DFT results

Formula; Symmetry; Case; Functional; Remark; Result; measured
CaSnSSe; Pmm2; -; PET-OMAD-S (machine-learned potential); without LO-TO splitting; highest zone-center phonon 198 cm-1; -
YWO4; Cmmm; ε_biax = -3% in the (001) plane, all other strains zero; GGA-PBEsol; without LO-TO splitting; highest zone-center phonon 869 cm-1; -
HgAg2I4; I-42m; -; r²SCAN; without LO-TO splitting; highest zone-center phonon 119 cm-1; -
InB5P6; R3; -; GFN1-xTB (tight binding); -; "elastic constant C44 67.35 GPa; Poisson's ratio (Hill average) 0.240; Vickers hardness (empirical estimate) 11.98 GPa; longitudinal speed of sound in a polycrystal 8.153 km/s; transverse speed of sound in a polycrystal 4.769 km/s; elastic Debye temperature 652.2 K"; -
W2Re; Cmmm; -; RPA@r2SCAN; -; formation energy 0.1 eV/atom; -
VCr2; Fd-3m; -; MS2; -; volume 12 Å³/atom; -
In4Al3As2Sb5; R3m; +2% uniaxial strain along [0001]; HISS; -; volume 30 Å³/atom; -
Ni8Al3B; P422; -; MACE-MPA-0 (machine-learned potential); -; "shear modulus (Hill average) 26.01 GPa; Young's modulus (Hill average) 73.91 GPa; elastic constant C11 217.5 GPa; elastic constant C12 184.4 GPa; elastic constant C13 116.0 GPa; elastic constant C33 174.3 GPa"; -
Ti3MoCu2; P-3m1; -; EAM (force field); -; bulk modulus 113 GPa; -
ZnPdAu6; I4/mmm; in the CdPdAu6 lattice; HSE; doubtful; density of states within about 0.2 eV of the Fermi level 0.285 states/eV per atom; -
Pd3Se2; R32; at 5 GPa; r²SCAN; -; change in volume -4.410 %; -
Hf2ZnN; P63/mmc; under 6 GPa pressure; HSE; -; density of states within about 0.2 eV of the Fermi level 0.270 states/eV per atom; -
Al8CoPtNi2; C2/m; -; LDA; doubtful: the cell and its end members may not have kept one structure; energy of mixing from Al4PtNi and Al4CoNi in the Cmmm structure 23.66 meV/atom; -
Pt2AgGa2; P-3m1; -; HSE; -; bulk modulus 141 GPa; -
RbCdP; P63/mmc; -; PET-OMat-S (machine-learned potential); -; lowest optical phonon at the zone centre (negative if imaginary) 41.35 cm⁻¹; -
MgAl2TiO6; R-3; -; GGA-PBEsol; -; "shear modulus (Hill average) 83.39 GPa; Young's modulus (Hill average) 208.9 GPa; elastic constant C11 383.1 GPa; elastic constant C12 113.4 GPa; elastic constant C13 48.75 GPa"; -
CsZnAs; P63/mmc; -; HSE; -; "density 4.837 g/cm³; mean distance to the nearest neighbour 2.932 Å; lattice constant a 4.282 Å; lattice constant c 11.81 Å; mean distance from the Cs site to its 12 nearest neighbours 3.852 Å"; -
Rb4MgP2; R-3m; -; WC; doubtful: it includes the strain energy of another functional's geometry; formation energy -0.3 eV/atom; -
Ga3PAsSb; Imm2; -; GGA-PBEsol; -; volume 24 Å³/atom; -
CoSnSi; F-43m; -; PET-OMAD-S (machine-learned potential); -; bulk modulus 138 GPa; -
hcp Ni; P63/mmc; -; r²SCAN; -; magnetic moment 0.7 μB/atom; Ni (Fm-3m): saturation moment per atom = 0.62 μB (experimental value quoted from the CRC Handbook)
Sr2Au3Ge; R-3m; (0001) in-plane biaxial strain of +0.75%; HISS; -; volume 23 Å³/atom; -
PbSnO3; R-3; -; r2SCAN0; -; theoretical band gap 5.2 eV; PbSnO3 (Fd-3m): band gap = 2.8 eV (powder, UV-vis diffuse reflectance)
Al2SiTe; I-42d; +0.75% shear deformation between [001] and [100]; PET-OMat-S (machine-learned potential); without LO-TO splitting; highest zone-center phonon 458 cm-1; -
AgAuN4Te2; P-1; -; r2SCAN+D3(BJ); -; volume 26 Å³/atom; -
MgScNO; P4/mmm; -; GGA-PBEsol; without LO-TO splitting; highest zone-center phonon 541 cm-1; -
MgRh2CuB; P4/mmm; in the MgRh2PtB lattice; GGA-PBEsol; doubtful; resistivity at 300 K 44 μΩ cm; -
InGaAlAs3; P63mc; -; RS-DDH; -; theoretical smallest direct gap 0.769 eV; -
Mo6As5P; P-62m; -; MACE-MPA-0 (machine-learned potential); -; volume 16 Å³/atom; -
NaCaAs; F-43m; -; MS0; -; formation energy -0.9 eV/atom; -
NaTlO2; R3m; -; r²SCAN; -; hole mass (harmonic mean over directions) 1.249 m_e; -
ScCdNi4; F-43m; +2% uniaxial strain along [001], other dimensions held; r²SCAN; without LO-TO splitting; highest zone-center phonon 329 cm-1; -